formula & space group & case & functional & result & experimental value \\
\hline
Mo1 Te4 W1 & - & 2D sheet & PBE+rVV10L & computed E$_g$^dir 1.190 eV & - \\
L12 Fe3Ga & Pm-3m & -1.6% uniaxial strain along [001] & PET-OMat-S (machine-learned potential) & volume per atom 12.2 Å3/atom & unstrained Fe3Ga (Pm-3m): volume = 12.45 Å³/atom (diffraction) \\